Simulation summary

Calculations on Cd5Al2 [C2/c] with DFT (PBEsol) yield an E$_{form}$ of 0.11 eV atom⁻¹. Calculations on intermetallic NbMoRuIr$_{5}$ [Pmm2, No. 25] with DFT (r2SCAN) yield a mean atomic volume of 14.6 Å³ per atom. Calculations on intermetallic Ta$_{2}$Ir [I4/mmm, No. 139] with DFT (PBEsol) yield a mean atomic volume of 16.5 Å³ per atom. With DFT (r2SCAN), we obtain for cadmium molybdenum fluoride (CdMoF$_{6}$) [R$\bar{3}$, No. 148] ((0001) in-plane biaxial strain of +1.6%) a mean atomic volume of 15.1 Å³ per atom. Calculations on indium gallium aluminum nitride (In$_{2}$GaAlN$_{4}$) [Amm2, No. 38] with hybrid DFT (HSE06) yield a calculated E$_{g}$^dir of 1.803 eV. Measurements on C30H18 (C2/c) find a volume of 10.65 Å³/atom (296 K, diffraction). With r2SCAN+D3(BJ), we obtain for C$_{30}$H$_{18}$ [C2/c, No. 15] a mean atomic volume of 10.0 Å³ per atom. Calculations on inverse Heusler CoFe$_{2}$Si ((001) in-plane biaxial strain of +2%) with hybrid DFT (HSE06) (remark: doubtful: the run may have ended in a false, metastable or unconverged electronic or spin state) yield a D(E) averaged from about 0.2 eV below to about 0.2 eV above E$_{F}$ of 0.469 states/eV per atom, a spin polarization near E$_{F}$ of -45.83 % and a maximum local spin moment of 3.015 μ_B. With MS-B86bl, we obtain for rubidium copper aluminum fluoride (RbCuAlF$_{6}$) [P312, No. 149] a spin polarization near E$_{F}$ of -100 % and a maximum local spin moment of 0.774 μ_B. Calculations on intermetallic VAg$_{8}$ [I4/mmm, No. 139] with DFT (r2SCAN) yield a mean atomic volume of 17.3 Å³ per atom. Calculations on TeAsCl [P3m1] with PBEsol+D3(BJ) yield a mean atomic volume of 24.5 Å³ per atom. With DFT (LDA), we obtain for manganese iron magnesium nitride (MnFe$_{2}$MgN) [P4/mmm, No. 123] (remark: doubtful) a bulk modulus of 227 GPa. Calculations on Ta3Pd [Cmmm] with DFT (PBEsol) yield a polycrystalline transverse sound velocity of 2.026 km s⁻¹ and an elastic Debye temperature θ$_{D}$ of 265.3 K. Calculations on Ba2GaVO6 [Fm-3m] with DFT (PBEsol) yield an effective mass of electrons of 1.56 mₑ. With PET-OMat-S (machine-learned potential), we obtain for intermetallic Sc$_{2}$MnRh$_{3}$ [Cmmm, No. 65] a lowest zone-centre optic mode frequency (negative when imaginary) of 102.6 cm-1. Measurements on Bi2S3 (Pnma) find a smallest direct gap of 1.7 eV (electrodeposited film). With hybrid DFT (HSE06), we obtain for bismuth trisulfide [P2$_{1}$/m, No. 11] a calculated E$_{g}$^dir of 1.838 eV and a median energy of optical excitations of 4.020 eV. Calculations on CsCrTeO6 [P312] (at 5 GPa) with LAK (remark: doubtful) yield a directional harmonic mean hole mass ⟨1/m$_{h}$*⟩⁻¹ of 3.425 mₑ.